K₅AuCl₄ in C2/m, no. 12 by LDA -> mean electron effective mass 0.57 m_e
NiCu2Al in Cm, neutral Al vacancy, 36-atom cell by r²SCAN -> mean outward shift of the defect site's first shell of neighbours -0.032 Å, largest shift of a host atom 0.061 Å
CaZn in Pm-3m, (101) surface, 10.2 Å film by HSE -> density of states within about 0.2 eV of the Fermi level 0.689 states/eV per atom
(0 1 0) Cd₃ZnS₃Se surface in Cm, no. 8, 6.1-Å-thick slab by r²SCAN -> ionization energy 6.25 eV
BaSr₃Sb₂O in I4mm, no. 107, fluorine atom occupying an oxygen lattice site, site fraction 1/5 by GGA-PBEsol -> substitution energy 0.23 eV
Ta₃MoS₆Se₂ in Imm2, no. 44, neutral nitrogen interstitial, supercell size: 24 atoms, reference: pure elements by HSE06+D3(BJ) (remark: doubtful: it includes the strain energy of another functional's geometry) -> formation energy 1.27 eV
Ge₂SSe in P2₁/c, no. 14 by rev-vdW-DF2 -> volume 22.2 Å³/atom
2H-NbS2 in P63/mmc, La substituting for Nb, 1 in 8 by HSE06+D3(BJ) -> density of states within about 0.4 eV of the Fermi level 0.337 states/eV per atom
V₃Sn in P4/mmm, no. 123, lead atom occupying a tin lattice site, site fraction 1/8 by GGA-PBEsol -> density of states within about 0.4 eV of the Fermi level 0.947 states/eV per atom
Au7Ag2In2 in C2/m, (110) surface, 6.2 Å film by r²SCAN (remark: doubtful: the cells may differ in a second way, such as a distortion that only some of them made, so their differences needn't come from the stated change) -> work function 4.61 eV
CsMgTlCl₆ in P312, no. 149 by HSE -> formation energy -1.52 eV/atom
CaSbO₄ in P-1, no. 2, chlorine atom occupying an oxygen lattice site (site 2 of 4), site fraction 1/16 by GW (G0W0 from r2SCAN) -> calculated gap between filled and empty levels 2.082 eV
(0 0 1) Ir₂In₅ surface in C2/c, no. 15, 11.4-Å-thick slab by LDA (remark: doubtful: it includes the strain energy of another functional's geometry) -> surface energy 1.53 J/m2
Ga₅AlAs₅Sb in Pm, no. 6, zinc atom occupying an aluminum lattice site, site fraction 1/4 by MACE-MPA-0 (machine-learned potential) -> substitution energy 0.38 eV
GaSn₂Bi in I-42d, no. 122 by OFR2 (remark: doubtful: it includes the strain energy of another functional's geometry) -> formation energy 0.05 eV/atom
Ga₄PAs₂Sb in Amm2, no. 38, neutral antisite arsenic on the phosphorus sublattice, 32-atom supercell by HSE -> calculated widest gap near the Fermi level 0.567 eV, calculated gap between filled and empty levels 0.567 eV
InPd4Sb3 in Imm2, (010) surface, 11.2 Å film by HSE -> calculated band gap 0.00 eV
HgZn₄S₂Te₃ in Cm, no. 8 by Stillinger-Weber (force field) (remark: without LO-TO splitting) -> highest zone-center phonon frequency 425 cm-1
CdTe in Pnma by SevenNet-0 (machine-learned potential) -> volume 36.8 Å³/atom; vs measured: CdTe (F-43m): volume 34.01 Å³/atom (diffraction)
Ge₃SiC in C2/m, no. 12, nitrogen atom occupying a carbon lattice site, site fraction 1/6 by LDA -> density of states within about 0.4 eV of the Fermi level 0.142 states/eV per atom
Au₅Ag in Amm2, no. 38, neutral gold vacancy (site 3 of 5), Ag-rich case, periodic cell with 36 atoms by SevenNet-0 (machine-learned potential) -> formation energy 0.41 eV
(1 0 0) orthorhombic GdAlO₃ surface, 10.6-Å-thick slab by GGA-PBEsol -> mean distance to the nearest neighbour 1.950 Å, distance between the film's outermost nuclei 9.840 Å, shortest distance between two atoms 1.822 Å
delafossite ScAgO2 in R-3m, (11-20) surface, 4.8 Å film by HSE -> calculated smallest direct gap 3.683 eV
MoCuAl2 in Cmmm by r²SCAN -> lattice constant a 5.684 Å, lattice constant b 7.207 Å, lattice constant c 2.790 Å
Ag₂Se in Pnma, no. 62 by r2SCAN+D3(BJ)-ATM -> calculated band gap 0.00 eV; vs measured: Ag2Se (P212121): band gap 0.2 eV (polycrystal)
(11-20) Cr₄AlGeC₂ surface in P-6m2, no. 187, 7.1-Å-thick slab by r²SCAN (remark: doubtful) -> work function 4.09 eV
YCuMnTe3 in Cmcm, sheet, 1 layer by rVV10 -> formation energy -0.44 eV/atom
MgZr4Cu in P4/mmm by GGA-PBEsol -> density of states within about 0.2 eV of the Fermi level 0.740 states/eV per atom, shear modulus (Hill average) 37.34 GPa, Young's modulus (Hill average) 97.43 GPa, elastic constant C11 146.3 GPa, elastic constant C12 31.51 GPa, elastic constant C13 70.33 GPa
D022 NbPd₃, zinc atom occupying a palladium lattice site (site 2 of 2), site fraction 1/27 by GGA-PBEsol -> density of states within about 0.4 eV of the Fermi level 0.513 states/eV per atom
Sr₂Au₃AgGa₄ in P-4m2, no. 115, neutral strontium vacancy, 30-atom supercell by r²SCAN -> mean outward shift of the defect site's first shell of neighbours -0.038 Å, largest shift of a host atom 0.289 Å
(1 1 0) Ni₂Cu surface in C2/c, no. 15, 10.7-Å-thick slab by PET-OMat-S (machine-learned potential) -> surface energy 2.11 J/m2
(10-10) Sc₄RhPd₂Au surface in R-3m, no. 166, 6.7-Å-thick slab by GGA-PBEsol -> density of states within about 0.2 eV of the Fermi level 0.739 states/eV per atom